Calculations on PbTcNa2 (space group F-43m) with DFT-r2SCAN yield a largest atomic moment of 3.17 μB, a magnetisation of 0.00 T, a size of the spin polarisation at Fermi level of 0.00 % and a lead of parallel spins over the best other order of -59 meV per magnetic atom. Calculations on AlPtSc2(103) (space group P4/mmm) with DFT-r2SCAN yield a surface energy of 1.41 J/m². With r²SCAN+rVV10, we obtain for manganese disulfide (space group R-3m) a gain of the lowest order found, collinear or not, over the try's own of 1.6 meV per magnetic atom, a gain of a non-collinear order with the crystal held of 3.4 meV per magnetic atom, an angle between the nearest spins that lie on no one line of 60 °, a gain of a non-collinear order over the lowest collinear one of 0.5 meV per magnetic atom, a gain of a non-coplanar order over the lowest flat or collinear one of 0.0 meV per magnetic atom and a lead of the lowest order, collinear or not, over parallel spins of 7 meV per magnetic atom. With r²SCAN+U, we obtain for VAl2O5 (space group Cmcm) (remark: the magnetic order is undecided) a largest atomic moment of 0.79 μB, a magnetisation of 0.15 T and a lead of parallel spins over the best other order of 0.0 meV per magnetic atom. Calculations on calcium arsenide (space group R-3c) with DFT-r2SCAN yield a bulk modulus of 40 GPa. Calculations on Nb2Te5 (space group P-3m1) with r²SCAN+rVV10 yield a density of 6.77 g/cm³, an energy above competing phases of 140 meV/atom, a cohesive energy of 4.07 eV/atom and a states at Fermi level of 0.80 per eV per atom. Calculations on Sn2BaAs2 (space group P63/mmc) with r²SCAN+rVV10 yield a shear modulus of 31 GPa and a Young's modulus of 75 GPa. With DFT-r2SCAN, we obtain for Al2Mn5W (space group P4/mmm) a density of 7.52 g/cm³, an energy above competing phases of 38 meV/atom, a cohesive energy of 4.06 eV/atom and a states at Fermi level of 0.54 per eV per atom. With DFT-r2SCAN, we obtain for MgBe2P2 (space group P-4m2) a bulk modulus of 80 GPa. Calculations on Mn2Co5Be (space group Amm2) with DFT-r2SCAN yield a density of 7.83 g/cm³, an energy above competing phases of 72 meV/atom, a cohesive energy of 4.32 eV/atom and a states at Fermi level of 0.71 per eV per atom. Calculations on SnCuRu2 (space group Ama2) with DFT-r2SCAN yield a volume of 15.4 Å³ per atom. Calculations on Mn2ZnAs2 (space group P42/nmc) with DFT-r2SCAN yield a volume of 20.1 Å³ per atom. In experiments on Mn2ZnAs2 (P-3m1), the volume is 19.13 Å³/atom (diffraction). Calculations on PtReTi3 (space group I4mm) with DFT-PBEsol yield a bulk modulus of 199 GPa. Calculations on ScMnMgO4 (space group Imma) with r²SCAN+U yield a density of 3.91 g/cm³ and an energy above competing phases of 66 meV/atom. With DFT-r2SCAN, we obtain for the (10-10) surface of Fe8Si (space group R-3) a surface energy of 2.42 J/m². Calculations on nevskite (bismuth monoselenide) with G₀W₀@HSE06 with spin-orbit coupling yield a margin of the class by G0W0 of 1.12 eV. With r²SCAN+rVV10, we obtain for the (01-18) surface of ZnInAsTe (space group R3m) a surface energy of 0.58 J/m². Calculations on Ti5W3In2 (space group P4/mmm) with DFT-r2SCAN yield an energy of formation of -0.13 eV per atom. Calculations on ordered Rb0.5Li0.5Cl (space group Cmcm) with DFT-r2SCAN yield a volume of 26.8 Å³ per atom. With r²SCAN+rVV10, we obtain for ordered CuSn1.5Si0.5N2 (space group Cm) a net moment of 0.00 μB per atom. Calculations on V4BaSb12 (space group Im-3) (double counting: fixed, kelvin: 600) with PBEsol+DMFT at 600 K with a fixed double counting yield a magnetic ions' share of the states at the poorer edge of the gap by DMFT, taken as 0 if there is no gap or a wide band sets it of 0.00 %. With DFT-r2SCAN, we obtain for Ca10Ti3O16 (space group R-3m) (no spin) a volume of 13.7 Å³ per atom. Calculations on BaZn3O4 (space group P3121) with DFT-r2SCAN yield a volume of 13.9 Å³ per atom. With DFT-r2SCAN, we obtain for Co7Ge (space group Im-3m) a density of 8.90 g/cm³, a cohesive energy of 4.60 eV/atom and a states at Fermi level of 0.77 per eV per atom.